DFT results

Crystal, Symmetry, Case, experiment, Theory, Volume [Å^3/atom]
NaAuTe, "P63/mmc, no. 194", -, volume = 25.54 Å³/atom (diffraction), r2SCAN+rVV10, 25.7
BiSbS3, Pnma, no spin, -, r2SCAN+rVV10, 24.8